PET-OMat-S (machine-learned potential) predicts that ordered Ga0.5Al0.5N (P3m1) (+1.5% strain applied along the [0001] axis) has a cell volume per atom of 11.3 Å3/atom.

PET-OMat-S (machine-learned potential) gives BaGe (Cmcm) a cell volume per atom of 34.1 Å3/atom. As measured, it has a volume of 32.45 Å³/atom (diffraction).

LDA predicts that Pb2HfZrO6 (P4/mmm) (pressurized to 4 GPa) has a cell volume per atom of 13.5 Å3/atom.

GGA-PBEsol gives FeZrF6 (Fm-3m) a cell volume per atom of 16.6 Å3/atom.

LDA predicts that Pb3Sn3S5Se (Cm) (-3% equibiaxial strain in (001)) has a cell volume per atom of 23.6 Å3/atom.

MACE-MPA-0+D3(BJ) (machine-learned potential) predicts that AgAl5Se8 (F-43m) has a cell volume per atom of 21.4 Å3/atom.

PET-MAD-S 1.6 (machine-learned potential) gives ordered Ge0.25Si0.75O2 (Cmmm) (+1.5% equibiaxial strain in (001)) a cell volume per atom of 8.3 Å3/atom.

vdW-DF predicts that Ge2As2O5 (P-3m1) has a cell volume per atom of 14.3 Å3/atom.

GGA-PBEsol predicts that PtPdAu2 (P2/m) (+1.5% strain applied along the [100] axis) has a cell volume per atom of 15.9 Å3/atom.

GGA-PBEsol predicts that Ti4Ni4GeSi3 (Pm) (pressurized to 8 GPa) has a cell volume per atom of 12.5 Å3/atom.

SevenNet-l3i5 (machine-learned potential) gives Sm2TiAlO6 (P4/mmm) a cell volume per atom of 11.3 Å3/atom.

EAM (force field) gives Fe3Ni2 (C2/m) a cell volume per atom of 11.1 Å3/atom.

MACE-MPA-0 (machine-learned potential) predicts that La2RuAlO6 (P4/mmm) (pressurized to 16 GPa) has a cell volume per atom of 11.1 Å3/atom.

LDA predicts that ordered W0.5Mo0.5Te2 (P-6m2) has a cell volume per atom of 23.8 Å3/atom.

PET-OMat-S (machine-learned potential) predicts that HfZrNbN3 (P3m1) has a cell volume per atom of 11.6 Å3/atom.

rigid-ion Morse (force field) predicts that MgAl2O4 (Imma) has a cell volume per atom of 9.1 Å3/atom. As measured, MgAl2O4 (Fd-3m) has a volume of 9.87 Å³/atom (diffraction).